KLaSn<sub>2</sub>O<sub>6</sub> (I-42m, tetragonal) / GGA-PBEsol / lattice constant a 5.657 Å / lattice constant c 8.274 Å / density 6.413 g/cm³ / mean distance to the nearest neighbour 2.166 Å / shortest distance from K to its first shell of neighbours 2.716 Å / longest distance from K to its first shell of neighbours 3.504 Å
Sr<sub>4</sub>V<sub>2</sub>O<sub>9</sub> (P6<sub>3</sub>/m, hexagonal) / PBE+U / lattice constant a 5.758 Å / lattice constant c 15.64 Å
MnO<sub>2</sub> (P4<sub>2</sub>nm, tetragonal), uniaxial strain ε = +0.5% along [110] / r²SCAN / lattice constant a 4.400 Å / lattice constant c 2.853 Å / density 5.227 g/cm³ / mean distance to the nearest neighbour 1.862 Å / shortest distance from Mn to its first shell of neighbours 1.860 Å / longest distance from Mn to its first shell of neighbours 1.903 Å; vs experiment: unstrained MnO2 (pyrolusite, P42/mnm): density = 5 g/cm³ (specific gravity)
rhombohedral WS<sub>2</sub> / PBE+D3(BJ) / lattice constant a 3.157 Å / lattice constant c 18.11 Å / density 7.904 g/cm³ / mean distance to the nearest neighbour 2.407 Å / shortest distance from W to its first shell of neighbours 2.407 Å / longest distance from W to its first shell of neighbours 2.408 Å; vs experiment: a = 3.162, c = 18.5 Å (3R), density = 7.73 g/cm³ (3R)
LaLuO<sub>3</sub> (Pnma, orthorhombic) / GGA-PBEsol / lattice constant a 5.974 Å / lattice constant b 8.315 Å / lattice constant c 5.778 Å / density 8.374 g/cm³ / mean distance to the nearest neighbour 2.226 Å / shortest distance from Lu to its first shell of neighbours 2.188 Å
V<sub>2</sub>O<sub>5</sub>, two-dimensional crystal, -1.5% uniaxial strain along the shortest lattice vector / GGA-PBE / lattice constant a 3.530 Å / lattice constant b 11.44 Å / mean distance to the nearest neighbour 1.694 Å / height between the outermost atoms 4.407 Å / shortest distance from V to its first shell of neighbours 1.574 Å / longest distance from V to its first shell of neighbours 1.574 Å
ZrTiO4 (Pc) / DFT-LDA / lattice constant a 4.912 Å / lattice constant b 4.915 Å / lattice constant c 5.292 Å / density 5.313 g/cm³ / mean distance to the nearest neighbour 1.899 Å / β of the conventional cell 96.43 °; vs experiment: ZrTiO4 (orthorhombic, Pbcn): density = 5.15 g/cm³ (theoretical density from unit cell)
InGaN2 (Cm), +1.5% uniaxial strain along [010] / GGA-PBE / lattice constant a 12.54 Å / lattice constant b 3.437 Å / lattice constant c 8.018 Å / density 6.345 g/cm³ / mean distance to the nearest neighbour 2.022 Å / shortest distance from Ga to its first shell of neighbours 1.960 Å
Sb2Te3 (R-3m), -4.5% biaxial strain in the (0001) plane / PBE+D3(BJ) / lattice constant a 4.080 Å / lattice constant c 31.30 Å / density 6.916 g/cm³ / mean distance to the nearest neighbour 2.997 Å / shortest distance from Sb to its first shell of neighbours 2.967 Å / longest distance from Sb to its first shell of neighbours 3.117 Å; vs experiment: unstrained Sb2Te3 (R-3m): density = 6.29 g/cm³ (solid at its melting point); unstrained Sb2Te3 (hexagonal, R-3m): a = 4.25, c = 30.48 Å
CsRbZrCl<sub>6</sub> (F-43m, cubic) / GGA-PBE / lattice constant a 10.60 Å / density 2.910 g/cm³ / mean distance to the nearest neighbour 2.766 Å
FeB-type ZrSi, -2.4% equibiaxial strain in (001) / GGA-PBEsol / lattice constant a 6.782 Å / lattice constant b 3.684 Å / lattice constant c 5.346 Å / density 5.933 g/cm³ / mean distance to the nearest neighbour 2.544 Å / shortest distance from Si to its first shell of neighbours 2.420 Å; vs experiment: ZrSi (Pnma): a = 6.968, b = 3.778, c = 5.291 Å (diffraction, on the paper's own axes); unstrained ZrSi (B27 orthorhombic, Pnma): density = 5.56 g/cm³
ZrW<sub>3</sub>Si<sub>4</sub> (Pmm2, orthorhombic) / GGA-PBEsol / lattice constant a 3.093 Å / lattice constant b 7.660 Å / lattice constant c 5.176 Å / density 10.23 g/cm³ / mean distance to the nearest neighbour 2.547 Å / shortest distance from W to its first shell of neighbours 2.489 Å
MnReS<sub>4</sub> (P2/m, monoclinic) / GGA-PBEsol / lattice constant a 4.835 Å / lattice constant b 3.178 Å / lattice constant c 5.651 Å / density 7.064 g/cm³ / mean distance to the nearest neighbour 2.248 Å / β of the conventional cell 90.45 °
Hf<sub>2</sub>ZrTiO<sub>8</sub> (C222, orthorhombic) / GGA-PBEsol / lattice constant a 5.557 Å / lattice constant b 10.35 Å / lattice constant c 5.566 Å / density 6.477 g/cm³ / mean distance to the nearest neighbour 2.003 Å
Bi<sub>2</sub>Sb<sub>2</sub>SeTe<sub>5</sub>, two-dimensional crystal / GGA-PBEsol / lattice constant a 4.246 Å / lattice constant b 7.355 Å / mean distance to the nearest neighbour 2.942 Å / height between the outermost atoms 7.494 Å
wurtzite InSb, -0.8% equibiaxial strain in (0001) / GGA-PBE / lattice constant a 4.644 Å / lattice constant c 7.729 Å / density 5.443 g/cm³ / mean distance to the nearest neighbour 2.857 Å / shortest distance from In to its first shell of neighbours 2.857 Å / longest distance from In to its first shell of neighbours 2.877 Å; vs experiment: InSb (P63mc): a = 4.571, c = 7.522 Å (nanostructure, X-ray diffraction); unstrained InSb (zincblende, F-43m): density = 5.74 g/cm³ (solid at the melting point)